Formula  Symmetry  Case  Functional  Remark  Result  lab value
tetragonal YSc2GaN4  I4/mmm  -  LDA  -  shear modulus (Hill average) 127.6 GPa; Young's modulus (Hill average) 317.5 GPa; elastic constant C11 354.9 GPa; elastic constant C12 94.32 GPa; elastic constant C13 142.8 GPa  -
CoCu  P3m1  +0.75% biaxial strain in the (0001) plane  WC  -  density of states within about 0.2 eV of the Fermi level 0.719 states/eV per atom; spin polarisation near the Fermi level -52.65 %; largest spin moment on one atom 1.659 μB  -
NiAs-type CuSn  -  -  optB88-vdW  -  density of states at the Fermi level 0.324 states/eV per atom; mean Fermi velocity 11.47 10⁵ m/s  -
O1-NiO2  P-3m1  -  PET-MAD-S 1.6 (machine-learned potential)  doubtful: it includes the strain energy of another functional's geometry  energy relative to the I4/m structure -59.71 meV/atom  -
hcp Ir  P63/mmc  20 GPa  PBEsol  -  volume 14 Å³ per atom  Ir (Fm-3m) at ambient pressure: volume 14.15 Å³/atom (diffraction)
trirutile Ta2VO6  -  FM state  PBE+U  -  largest spin moment on one atom 2.415 μB  -
trigonal ScInGa2O6  P-3m1  +2% (0001) biaxial strain  HSE06  -  calculated smallest direct gap 3.854 eV  -
monoclinic TiNbAl6  C2/m  +2% (100) biaxial strain  rev-vdW-DF2  -  density of states within about 0.2 eV of the Fermi level 0.363 states/eV per atom; energy relative to the unstrained cell 11.00 meV/atom; mean in-plane stress, positive in tension 5.198 GPa  -
ε-ZrH2  -  -  r2SCAN  -  density of states within about 0.2 eV of the Fermi level 0.197 states/eV per atom  -
trigonal ordered Ta0.5Nb0.5P  P3m1  -  PBE  doubtful  density of states within about 0.2 eV of the Fermi level 0.411 states/eV per atom  -
Nb2CN  C2/m  -1.5% biaxial strain in the (001) plane  PBE  -  volume 11 Å³ per atom  -
orthorhombic YSc3Ga2N6  Pmm2  -  PBE  -  formation energy -1.2 eV per atom  -
tetragonal Fe2CoPd  I4/mmm  -  LDA  -  magnetic moment 1.8 μB per atom  -
rock-salt TiN  Fm-3m  -  TPSS  -  calculated band gap 0.0 eV  band gap 0 eV (rock-salt (B1), a metal, no gap)
orthorhombic ordered Au3Sn0.5Ge0.5  Pmm2  -1.6% (001) biaxial strain  PBEsol  doubtful  energy relative to the unstrained cell 2.644 meV/atom  -
rhombohedral CsLiNb2Se6  R32  -  PBEsol  -  formation energy -0.7 eV per atom  -